DFT results

compound & space group & system & experiment & functional & remark & ω$_{max}$(Γ) [cm⁻¹] \\
\hline
bismuth telluride BiTe$_3$ & P4/mmm, No. 123 & - & - & N12 & without LO-TO splitting & 131 \\
B2 FeSi & - & under biaxial strain of +1% in the (110) plane & unstrained FeSi (cubic B20, P213): highest zone-centre phonon 436 cm⁻¹ (Raman scattering) & HSE06 hybrid DFT & without LO-TO splitting & 340 \\
strontium tin fluoride SrSnF$_6$ & R-3, No. 148 & - & - & SG4 & without LO-TO splitting & 590 \\
yttrium iron antimonide Y$_3$FeSb & Pm-3m, No. 221 & - & - & optB88-vdW & without LO-TO splitting & 174 \\
Zr2PdSb3 & P-4m2 & - & - & PET-OMat-S (machine-learned potential) & without LO-TO splitting & 185 \\
intermetallic Sc$_3$NiCu$_2$ & Cmmm, No. 65 & at a pressure of 8 GPa & - & CHGNet 0.3.0 (machine-learned potential) & without LO-TO splitting & 202 \\
GeSSe & Pmn2$_1$, No. 31 & - & - & rev-vdW-DF2 & without LO-TO splitting & 336 \\
NiAs-type BaO & - & under biaxial strain of +2% in the (10-10) plane & unstrained BaO (Fm-3m): highest zone-centre phonon 146 cm⁻¹ (infrared TO mode) & AM05 & without LO-TO splitting & 413 \\
VOCl$_2$Br & C2/m, No. 12 & in the unit cell of TaOCl$_2$Br & - & PET-OMAD-S+D3(BJ) (machine-learned potential) & without LO-TO splitting & 446 \\
intermetallic Mo$_2$RuIr$_5$Al$_4$ & I4/mmm, No. 139 & -1.6% [100] uniaxial strain & - & DFT (PBEsol) & without LO-TO splitting & 396 \\
scandium phosphide Sc$_2$P & P4/nmm, No. 129 & - & - & PET-MAD-S 1.6 (machine-learned potential) & without LO-TO splitting & 324 \\
LaH$_2$I & R-3m, No. 166 & +3% shear, axes [11-20] and [1-100] & - & HSE06+D3(BJ) & without LO-TO splitting & 1121 \\
intermetallic Nb$_5$Pt$_3$ & Cmmm, No. 65 & - & - & PET-MAD-S 1.6 (machine-learned potential) & doubtful: it relaxed to a cell whose proportions differ from the given one's by over 8%; without LO-TO splitting & 248 \\
intermetallic Au$_3$CuAg$_2$ & C2/m, No. 12 & +1.5% [010] uniaxial strain & - & r2SCAN meta-GGA & without LO-TO splitting & 169 \\
Cs2Rb2BeAsP & R3m & +2.25% biaxial strain in the (0001) plane & - & r²SCAN+D3(BJ)-ATM & without LO-TO splitting & 832 \\
ZnAgCuGeS$_4$ & I-4, No. 82 & +2.25% shear, axes [110] and [001] & - & HSE06 hybrid DFT & without LO-TO splitting & 381 \\